Simulation summary

When TaNbRh2Pt2Zn2 (C222) is calculated with AM05, the mean atomic volume is 15 Å3/atom.
When orthorhombic As2BaCu4 (#65) is calculated with HSE06, the mean atomic volume is 19 Å3/atom. In the lab, As2BaCu4 (R-3m) shows a volume of 18.09 Å³/atom (diffraction).
We ran HISS+SOC on PoO2 (Fm-3m) (+3% biaxial strain in the (001) plane) and found that its mean atomic volume is 14 Å3/atom. In experiments on unstrained PoO2 (Fm-3m), the volume is 14.93 Å³/atom (diffraction).
We ran r2SCAN on Y2HfTi3Ir4 (C222) (-0.8% uniaxial strain along [100]) and found that its mean atomic volume is 20 Å3/atom.
We ran PBEsol on VTiSiC3 (P3m1) (at 3 GPa) and found that its mean atomic volume is 11 Å3/atom.
We ran r2SCAN+D3(BJ) on TeSe2 (C2) (-3% uniaxial strain along [010]) and found that its mean atomic volume is 29 Å3/atom.
When trigonal AlAs3BGa (#156) (at a pressure of 5 GPa) is calculated with r2SCAN+D3(BJ), the mean atomic volume is 19 Å3/atom.
We ran LDA on wurtzite zinc(II) selenide ((11-20)-plane biaxial strain: +2%) and found that its mean atomic volume is 23 Å3/atom. In the lab, unstrained ZnSe (P63mc) shows a volume of 22.39 Å³/atom (diffraction).
When cubic AsCoZr (#216) is calculated with LDA, the mean atomic volume is 16 Å3/atom.
We ran r2SCAN50 on trigonal As3Ga5InSb3 (#156) and found that its mean atomic volume is 26 Å3/atom.
When cubic CaF6Sn (#225) is calculated with LAK, the mean atomic volume is 19 Å3/atom.
When FrCs3Br4 (Cmmm) is calculated with B1WC, the mean atomic volume is 48 Å3/atom.
We ran LDA on H2P2ZrO6 (P-3m1) and found that its mean atomic volume is 12 Å3/atom. Experimentally, it has a volume of 12.89 Å³/atom (diffraction).
When trigonal InKSe2 (#164) is calculated with PBEsol, the mean atomic volume is 27 Å3/atom. Experimentally, InKSe2 (C2/c) has a volume of 31.17 Å³/atom (diffraction).
We ran HSE12s+SOC on hexagonal CN4Nb4V (#187) and found that its mean atomic volume is 10 Å3/atom.
When tetragonal Li4S4Zr (#121) is calculated with HSE12s, the mean atomic volume is 22 Å3/atom.
We ran PBEsol on rocksalt cadmium sulphide and found that its mean atomic volume is 20 Å3/atom. As measured, CdS (F-43m) has a volume of 24.81 Å³/atom (diffraction).
We ran SOGGA on delafossite silver indium oxide (#166) and found that its mean atomic volume is 15 Å3/atom. As measured, AgInO2 (R-3m) has a volume of 14.63 Å³/atom (diffraction).
When tetragonal Hf2SbW (#123) is calculated with MS1, the mean atomic volume is 19 Å3/atom.
We ran HSE03 on KVF2Cl2 (P4/mmm) and found that its mean atomic volume is 21 Å3/atom.
We ran r2SCAN on cubic AuCaCuLa (#216) and found that its mean atomic volume is 24 Å3/atom.
We ran PBEsol on MoN2 (P-6m2) (at 8 GPa) and found that its mean atomic volume is 9 Å3/atom.
We ran LDA on rhombohedral Cd5SSe3Te (#160) and found that its mean atomic volume is 27 Å3/atom.
When orthorhombic AsNbSbTa (#25) is calculated with PET-OMAD-S (machine-learned potential), the mean atomic volume is 19 Å3/atom.
When orthorhombic C4Si3Ti (#25) is calculated with r2SCAN-L, the mean atomic volume is 11 Å3/atom.
When Y2TeSe (R3m) (-1.5% uniaxial strain along [11-20]) is calculated with HSE06, the mean atomic volume is 26 Å3/atom.
When RbLi2SbBr6 (R-3) is calculated with vdW-DF-cx, the mean atomic volume is 32 Å3/atom.
When YCuOSe (P4/nmm) is calculated with r2SCAN, the mean atomic volume is 16 Å3/atom.
When rhombohedral CsHSe (#160) is calculated with PET-OMAD-S (machine-learned potential), the mean atomic volume is 32 Å3/atom.
We ran LDA on 1T-silicon ditelluride and found that its mean atomic volume is 26 Å3/atom.
When La2Cu3Ge (Pmm2) is calculated with HSE06, the mean atomic volume is 22 Å3/atom.
We ran LDA on tetragonal AuPt2 (#139) and found that its mean atomic volume is 15 Å3/atom.